Computed values

Within PBEsol, W6RhNi [Pm-3] is found to have a volume per atom of 14.9 Å³ per atom.

Within PBEsol, ordered Ag2PbSTe1.5Se0.5 [P1] is found to have a volume per atom of 29.3 Å³ per atom.

Within r2SCAN, VW2NbSi4 [Pmm2] is found to have a volume per atom of 14.7 Å³ per atom.

Within LAK, Y3TiO [Pm-3m] is found to have a volume per atom of 23.4 Å³ per atom.

Within WC, ordered CdGe0.5Si0.5Sb2 [I-4] is found to have a volume per atom of 30.5 Å³ per atom.

Within HSE06, Cs2SeI4 [I4/mmm] ((001) plane strained biaxially by +2.4%) is found to have a volume per atom of 55.7 Å³ per atom.

Within LDA, ZnGeN2 [I-42d] ((001) plane strained biaxially by -1%) is found to have a volume per atom of 11.0 Å³ per atom. As measured, unstrained ZnGeN2 (Pna21) has a volume of 11.40 Å³/atom (diffraction).

Within PBEsol, BaAuSi3 [I4mm] is found to have a volume per atom of 20.0 Å³ per atom.

Ga4BAs5 [I-4m2] (-2% uniaxial strain along [100]) was studied in HSE06, where its volume per atom equals 20.6 Å³ per atom.

MnCu2Ga [P4/mmm] was studied in r2SCAN (remark: not the ground state), where its volume per atom equals 13.0 Å³ per atom.

alpha-rhombohedral B was studied in PBEsol, where its volume per atom equals 7.2 Å³ per atom. Measurements on it find a volume of 7.32 Å³/atom (diffraction).

CsP3 [I4/mcm] was studied in PBEsol, where its volume per atom equals 35.4 Å³ per atom.

Within PBEsol, YSc3O8 [Cm] ((010) plane strained biaxially by -0.8%) is found to have a volume per atom of 10.9 Å³ per atom.

Within SCAN0, ZrPdSn [F-43m] is found to have a volume per atom of 20.9 Å³ per atom. In experiments on it, the volume is 21.05 Å³/atom (diffraction).

KH4WNS4 [I-4] was studied in r2SCAN+D3(BJ), where its volume per atom equals 19.5 Å³ per atom.

Within PBEsol, Li2Sr2PBi [P-6m2] is found to have a volume per atom of 25.2 Å³ per atom.

BaPdZnGa [Cm] was studied in HSE06, where its volume per atom equals 25.1 Å³ per atom.

AuIrO2 [P63/mmc] was studied in HISS, where its volume per atom equals 12.9 Å³ per atom.

In2GaBP4 [Pmm2] was studied in HSE06, where its volume per atom equals 20.3 Å³ per atom.

Within WC, Ti2NbMg [P4/mmm] is found to have a volume per atom of 18.1 Å³ per atom.

Within HSE06, In6AlP4As3 [R3m] is found to have a volume per atom of 26.1 Å³ per atom.

NbW3 [P4/mmm] was studied in HSE06, where its volume per atom equals 16.2 Å³ per atom.

Within LDA, ReNi8 [I4/mmm] is found to have a volume per atom of 10.5 Å³ per atom.

L12 TaCo3 [Pm-3m] (+0.75% biaxial strain in the (001) plane) was studied in r2SCAN, where its volume per atom equals 11.8 Å³ per atom. Measurements on unstrained TaCo3 (Pm-3m) find a volume of 12.36 Å³/atom (diffraction).